Computed values

crystal; space group; case; method; remark; result; measured
BeZn5Se6; #156; -; TASK; -; electron band mass 0.19 mₑ; -
TiAgB; #63; (100) plane strained biaxially by -2.4%; DFT (r2SCAN); doubtful; strain-induced change in total energy 12.47 meV atom⁻¹; -
Na2InNbO4; #121; -; DFT (r2SCAN); without LO-TO splitting; highest-frequency Γ mode without LO–TO splitting 802 cm⁻¹; -
ordered Ga0.25Al0.75Sb0.25As0.75; #160; -; SevenNet-l3i5 (machine-learned potential); without LO-TO splitting; highest-frequency Γ mode without LO–TO splitting 344 cm⁻¹; -
Na2CdSiS3Te; #8; -; rev-vdW-DF2; -; electron band mass 0.22 mₑ; -
K5H4F; #166; [0001], [11-20] shear strain component = +2.4%; SevenNet-0 (machine-learned potential); without LO-TO splitting; highest-frequency Γ mode without LO–TO splitting 687 cm⁻¹; -
CrNiIrPt; #47; -; DFT-PBEsol; -; bulk modulus K 272 GPa; -
Zn4SSe3; P3m1; -1.5% biaxial strain in the (0001) plane; DFT (r2SCAN); -; calculated band gap Eg 1.96 eV; -
Mg3ZnO4; Cmmm; -1% biaxial strain in the (001) plane; DFT-PBEsol; without LO-TO splitting; highest-frequency Γ mode without LO–TO splitting 568 cm⁻¹; -
ordered Mg2PtIn0.5Al0.5; #187; -; SG4; -; density of electronic states g(E) within roughly 0.2 eV on either side of the Fermi level 0.315 states/eV per atom; -
cubic zinc monoselenide; -; -; DFT-PBEsol; -; mean atomic volume 22.4 Å^3/atom; volume = 22.55 Å³/atom (diffraction)
OsPt4; #87; -; DFT-PBEsol; -; "stiffness matrix element C33 454.8 GPa; stiffness matrix element C44 165.2 GPa; polycrystalline Poisson's ratio ν (Hill average) 0.313; longitudinal acoustic velocity (polycrystalline average) 4.776 km/s; polycrystalline shear wave velocity 2.490 km/s; Debye temperature from elastic constants 338.3 K"; -
Ag2ScGaSe4; I-4; -; hybrid DFT (HSE06); without LO-TO splitting; highest-frequency Γ mode without LO–TO splitting 276 cm⁻¹; -
CaPb2Te3; #71; -; DFT-PBEsol; -; heat of formation -0.79 eV atom⁻¹; -
Ga2BiSbSe4Te2; Cm; -; rVV10; -; heat of formation -0.27 eV atom⁻¹; -
Mn3Pb; #225; -; DFT-PBEsol; not the ground state; net magnetization 1.79 μB per atom; -